First-principles data

Crystal; Symmetry; Functional; Theoretical band gap [eV]; expt.
Bi1 Cl1 O2 Pb1; No. 63; HSE06; 3.00; optical gap 2.45 eV (at an unstated temperature, by diffuse reflectance, on a powder)
Ir3 Zn1; No. 194; r2SCAN; 0.00; -